DFT results

Task: estimate the SevenNet-l3i5 (machine-learned potential) result for IrAg2Cu3 [P2/m, monoclinic].
Answer: formation energy from the elements 0.21 eV/atom

Q: What does LDA give for SrHfP2 [R-3m, rhombohedral]?
A: The formation energy from the elements is -1.27 eV/atom.

Task: estimate the HSE06 result for MoPd4 [R-3m, rhombohedral] (-0.75% biaxial strain in the (0001) plane).
Answer: calculated VBM–CBM gap 0.00 eV

Q: What does r2SCAN give for Ti2SbS [R3m]?
A: The near-Fermi-level density of states (DOS, window half-width ≈ 0.2 eV) is 0.646 states/eV per atom, the Fermi velocity averaged over the Fermi surface is 3.862 10⁵ m/s, the direction-averaged ω_p is 4.040 eV, the intraband plasma frequency ω_p (E ∥ ab) is 3.998 eV, the c-axis Drude plasma frequency is 4.122 eV and the direction-averaged ρλ is 13.15 10⁻¹⁶ Ω m².

Q: What does r2SCAN+D3(BJ)-ATM give for Nb2RhSi2 [P4/mbm, tetragonal]?
A: The near-Fermi-level density of states (DOS, window half-width ≈ 0.2 eV) is 0.580 states/eV per atom.

Q: What does PBEsol give for ScCo2In [Fm-3m, cubic]?
A: The volume per atom is 14.3 Å3/atom.

Q: What does r2SCAN give for BaAgSeF [P4/nmm, tetragonal] (remark: without LO-TO splitting)?
A: The highest phonon wavenumber at q = 0 (without LO–TO splitting) is 268 cm^-1.

Task: estimate the MACE-MPA-0 (machine-learned potential) result for Y2Mn3RuSi4 [C222, orthorhombic].
Answer: formation energy from the elements -0.72 eV/atom

Q: What does LDA give for AgCuZnGeTe4 [I-4, tetragonal] (+0.75% biaxial strain in the (001) plane)?
A: The near-Fermi-level density of states (DOS, window half-width ≈ 0.2 eV) is 0.124 states/eV per atom.

Task: estimate the r2SCAN result for LiReO4 [I-4].
Answer: volume per atom 24.9 Å3/atom
When LiReO4 (P-1) is measured, the volume is 14.47 Å³/atom (diffraction).

Task: estimate the LDA result for ordered ZrS1.5Te0.5 [P3m1, trigonal] (remark: doubtful: it includes the strain energy of another functional's geometry).
Answer: formation energy from the elements -1.47 eV/atom

Q: What does PET-OMat-S (machine-learned potential) give for Ag2CuAl9 [P-3m1, trigonal]?
A: The elastic stiffness constant C44 is 14.73 GPa, the Poisson's ratio (Hill) is 0.455, the speed of sound (longitudinal, polycrystalline) is 4.397 km/s, the isotropic aggregate V_S is 1.267 km/s and the Debye temperature from elastic constants is 169.7 K.